According to DFT (r2SCAN), ZnSrGe (space group P63/mmc) has a minimum plasma energy ħω_p over all directions of 0.74 eV, a largest plasma energy ħω_p along any direction of 1.62 eV, a root-mean-square band velocity at EF of 3.47 10⁵ m/s, a bulk resistivity times mean free path, ρ0λ of 111.0 10⁻¹⁶ Ω m², a product of bulk resistivity and mean free path along the most favourable axis of 85.4 10⁻¹⁶ Ω m² and a resistivity scaling figure of merit ρ0 × λ (worst axis) of 277.9 10⁻¹⁶ Ω m².
According to DFT (r2SCAN), Ga5Pd3Si (space group Imm2) has a formation energy per atom of -0.40 eV atom⁻¹.
According to r2SCAN+rVV10, Na2CsPS4 (space group Pmn21) has a bulk modulus B of 21 GPa.
According to HSE06, on the structure from r2SCAN, of the electrons alone, at long wavelengths, TlCsC4O4 (space group Cm) has an optical birefringence from the HSE06 hybrid functional of 0.341 and an index of refraction calculated with HSE06 of 1.751.
At the r2SCAN+rVV10 level, NaH3S2 (space group C2/m) shows a total magnetic moment per atom of 0.00 Bohr magnetons per atom.
At the r2SCAN+rVV10 level, HgSr2As2 (space group Cmc21) shows an average volume per atom of 28.4 Å³ per atom.
At the DFT (r2SCAN) level, PdZr6Sb2 (space group P-62m) shows a r2SCAN resistivity of a square wire of width 8 nm at 300 K of 26.2 micro-ohm cm.
According to DFT (r2SCAN), MoK2As2 (space group R-3) has a computed electronic band gap of 0.00 eV.
According to DFT-PBE, Zr4Cu3 (space group P6/mmm) has a mass density of 7.34 g/cm³, a decomposition energy (negative if stable) of 79 meV/atom, a cohesive energy Ec of 5.13 eV atom⁻¹ and a DOS(EF) of 1.41 per eV per atom.
According to r2SCAN+rVV10, CaNbO2N (space group Cc) has a total magnetic moment per atom of 0.00 Bohr magnetons per atom.
According to HSE06 with spin-orbit coupling, SnPbSrI6 (space group R3m) has a valley splitting energy at the top of the valence band with the HSE06 hybrid functional of 0.000 meV.
At the DFT (r2SCAN) level, SnIr2Li (space group Fm-3m) shows a formation energy per atom of -0.31 eV atom⁻¹.
According to DFT (r2SCAN), chalcopyrite MgSiN2 has a clamped-ion permittivity ε∞ computed with the r2SCAN functional of 4.16.
According to DFT (r2SCAN), Ni2La (space group I4/mmm) has an average volume per atom of 18.5 Å³ per atom. In the lab, Ni2La (Fd-3m) shows a volume of 16.56 Å³/atom (diffraction).
According to DFT-PBEsol, Ba2ZnAlGe2 (space group P-6m2) has an ω_log of 5.2 meV, an intrinsic London penetration depth of 111 nm, a ξ_clean of 36 nm, a superconducting gap variation over the Fermi surface of 85 % and a λep⟨(ħω)²⟩ of 121 meV².
At the a calculation of effective masses (r2SCAN on HSE06's structure, without spin-orbit coupling) level, LiMgGaTeO6 (space group R3) shows a mean hole effective mass mh* of 3.81 m_0, an electron DOS mass of 0.43 m_0, an electron effective mass in the lightest direction of 0.37 m_0, a maximum directional electron effective mass of 0.49 m_0, an energy separation to the next conduction band at the CBM of 4.93 eV and a hole density-of-states effective mass of 12.11 m_0.
According to DFT (r2SCAN), Mn2YH6 (space group F-43m) has a maximum local moment m_max of 4.17 μB, a magnetization of 0.00 T and an energy advantage of parallel spin alignment over the best alternative arrangement of -26 meV per magnetic atom.
At the at 0 K, r2SCAN+rVV10 level, NaLiTe (space group P63mc) shows a largest component of the clamped Pockels tensor of 7.23 pm/V, a maximum n³r (clamped) of 82.7 pm/V and a maximum clamped electro-optic figure of merit n³r/ε (ε along the field) of 5.51 pm/V.
According to r2SCAN+D4, averaged at 300 K, AgHCO3 (space group P-1) has a mean hole effective mass mh* of 1.92 m_0.
At the DFT (r2SCAN) level, AuInS2 (space group R-3m) shows an average volume per atom of 23.9 Å³ per atom.
According to PBE, from the Fermi surface, YCCl (space group C2/m) has a mean plasma frequency of 3.65 eV.
According to r2SCAN+rVV10, scheelite WCaO4 has a total magnetic moment per atom of 0.00 Bohr magnetons per atom.
According to r2SCAN+rVV10, LaTlSe2 (space group P63/mmc) has a formation energy per atom of -1.64 eV atom⁻¹.
According to hybrid DFT (HSE06), LiKO (space group P63/mmc) has a computed Eg (direct) of 4.22 eV.